Simulation summary

| formula | space group | case | method | remark | result | observed |
|---|---|---|---|---|---|---|
| Zr2NiAl8 | P4/mmm | Mn substituting for Ni, 1 in 4 | r2SCAN | - | lattice constant a 4.104 Å; lattice constant c 10.77 Å; mean distance from the doped site to its 8 nearest neighbours 2.408 Å; change in volume per atom 0.294 % | - |
| VZrN2 | I41/amd | Co_V defect, 1 in 8 | r2SCAN | not the ground state | lattice constant a 4.445 Å; lattice constant c 8.789 Å; mean distance from the doped site to its 6 nearest neighbours 2.260 Å; change in volume per atom -0.028 % | - |
| Cd4SSe2Te | Amm2 | - | HSE06 | - | lattice constant a 4.372 Å; lattice constant b 8.757 Å; lattice constant c 12.36 Å | - |
| Ba2SrAu | P4/mmm | Ca substituting for Ba, 1 in 16 | r2SCAN | - | lattice constant a 4.064 Å; lattice constant c 10.86 Å; mean distance from the doped site to its 5 nearest neighbours 3.329 Å; change in volume per atom -1.518 % | - |
| WBa2O5 | Pnma | Ti_W defect, 1 in 4 | r2SCAN | - | lattice constant a 7.493 Å; lattice constant b 5.760 Å; lattice constant c 11.42 Å; mean distance from the doped site to its 6 nearest neighbours 1.988 Å; change in volume per atom 0.421 % | - |
| Cu3Pd4V | Pmma | Nb_V defect, 1 in 4 | PBEsol | doubtful | lattice constant a 8.668 Å; lattice constant b 5.482 Å; lattice constant c 4.483 Å; mean distance from the doped site to its 12 nearest neighbours 2.687 Å; change in volume per atom 1.210 % | - |
| ZrCo4P2 | P42/mnm | - | PBEsol | - | lattice constant a 6.815 Å; lattice constant c 3.492 Å | - |
| CoLaBN | P4/nmm | C_B defect, 1 in 8 | r2SCAN | - | lattice constant a 3.713 Å; lattice constant c 7.356 Å; mean distance from the doped site to its nearest neighbour 1.423 Å; change in volume per atom -0.679 % | - |
| TlCdSb | Pnma | - | PBEsol | - | lattice constant a 8.074 Å; lattice constant b 4.927 Å; lattice constant c 8.395 Å | a = 8.177, b = 4.885, c = 8.514 Å (diffraction, on the paper's own axes) |
| Bi5HfLa3 | P63/mcm | Nb_Hf defect, 1 in 4 | r2SCAN | - | lattice constant a 9.861 Å; lattice constant c 6.539 Å; mean distance from the doped site to its 8 nearest neighbours 3.027 Å; change in volume per atom -0.531 % | - |
| Pb7S3Se4 | Cm | - | r2SCAN | - | lattice constant a 7.456 Å; lattice constant b 4.306 Å; lattice constant c 24.74 Å | - |
| NbTa2Hf3C6 | Pmm2 | - | r2SCAN | - | lattice constant a 3.213 Å; lattice constant b 4.549 Å; lattice constant c 9.645 Å | - |
| Ni3CoRh12 | P4/mmm | - | r2SCAN | - | lattice constant a 3.751 Å; lattice constant c 14.95 Å | - |
| Al2Ga4Ag2Mg3 | P-3m1 | - | r2SCAN | - | lattice constant a 4.378 Å; lattice constant c 12.43 Å; density 5.000 g/cm³; mean distance to the nearest neighbour 2.659 Å; shortest distance between two atoms 2.571 Å | - |
| Heusler SnCo2Mn | - | Cd_Sn defect, 12.5% Cd | PBEsol | - | lattice constant a 5.892 Å; mean distance from the doped site to its 8 nearest neighbours 2.579 Å; change in volume per atom -0.412 % | - |
| H2MnOCl2 | Pnma | P_O defect, 25% P | r2SCAN | - | lattice constant a 9.189 Å; lattice constant b 3.587 Å; lattice constant c 12.63 Å; mean distance from the doped site to its 2 nearest neighbours 1.409 Å | - |
| Tl2O2ClBr | Pmm2 | - | HSE06+D3 | - | lattice constant a 3.729 Å; lattice constant b 4.147 Å; lattice constant c 8.671 Å; density 6.887 g/cm³; mean distance to the nearest neighbour 2.350 Å; mean spacing of the layers 8.671 Å | - |
| zincblende HgSe | - | Sn_Se defect, 12.5% Sn | r2SCAN | - | lattice constant a 6.229 Å; mean distance from the doped site to its 4 nearest neighbours 2.710 Å; change in volume per atom 2.258 % | - |
| Hf5S8Se2 | P3m1 | Te_Se defect (site 1 of 2), 1 in 6 | r²SCAN+D3(BJ) | - | lattice constant a 3.660 Å; lattice constant c 29.91 Å; mean distance from the doped site to its 3 nearest neighbours 2.862 Å; change in volume per atom 0.936 % | - |
| In2Al5As6Sb | R3m | Si substituting for As (site 3 of 6), 16.7% Si | r2SCAN | - | lattice constant a 4.091 Å; lattice constant c 72.56 Å; mean distance from the doped site to its 4 nearest neighbours 2.554 Å; change in volume per atom -0.748 % | - |
| Ga2BN3 | Imm2 | - | r2SCAN | - | lattice constant a 2.959 Å; lattice constant b 8.888 Å; lattice constant c 4.275 Å | - |
| AlIn3As2Sb2 | R3m | Mg_In defect (next to 4 Sb), 8.33% Mg | r2SCAN | - | lattice constant a 4.369 Å; lattice constant c 43.68 Å; mean distance from the doped site to its 4 nearest neighbours 2.729 Å; change in volume per atom -0.780 % | - |
| Co2IrCr | Cmcm | - | PBEsol | - | lattice constant a 5.099 Å; lattice constant b 8.778 Å; lattice constant c 4.016 Å | - |
| Al2Ga5ScN8 | Cm | Si_Ga defect (site 5 of 5), 1 in 10 | r2SCAN | - | lattice constant a 21.40 Å; lattice constant b 3.198 Å; lattice constant c 5.546 Å; mean distance from the doped site to its 4 nearest neighbours 1.793 Å; change in volume per atom -0.156 % | - |